Calculated properties

* Ge2SnSiO8 (Pmmm): MACE-MPA-0+D3(BJ) (machine-learned potential) compression modulus 219 GPa
* tetragonal Ru₄ZnGa₅ (P4/mmm, tetragonal): r2SCAN+SOC electronic DOS in a window of about ±0.2 eV centered on the Fermi energy 0.523 states/eV per atom
* tetragonal TaPd₆Sb (P4/mmm, tetragonal): DFT (PBEsol) lowest optical phonon frequency at Γ (imaginary shown as negative) 76.69 1/cm
* orthorhombic BaZn₂Si₂O₇ (Cmcm, orthorhombic), sheared by +4.5% between the [100] and [001] axes: SCAN0 theoretical electronic band gap 6.2 eV
* coronene (C₂₄H₁₂), at a pressure of 2 GPa: r2SCAN+D3(BJ) atomic volume 8 Å3/atom [expt.: C24H12 (P21/c) at ambient pressure: volume = 9.92 Å³/atom (diffraction)]
* monoclinic AlTeS (P2₁/c, monoclinic), sheared by +1.5% between the [010] and [001] axes: r2SCAN meta-GGA total energy per atom referenced to zero strain 1.289 meV atom⁻¹, shear component of the stress tensor 1.285 GPa
* tetragonal Tl₂NbO₃F (I4mm, tetragonal), -0.5% axial strain in the [100] direction: r2SCAN meta-GGA c-axis lattice parameter 15.23 angstrom, density 7.979 g/cm3, nearest-neighbor distance averaged over all atoms 2.214 angstrom, maximum first-shell Nb–neighbour separation r_max 2.230 angstrom, mean transverse normal strain 0.181 %
* Co7Ni2Cu (P3m1), -1.2% uniaxial strain along [0001]: EAM (force field) total energy per atom referenced to zero strain 1.363 meV atom⁻¹, uniaxial stress σ (positive in tension) -3.245 GPa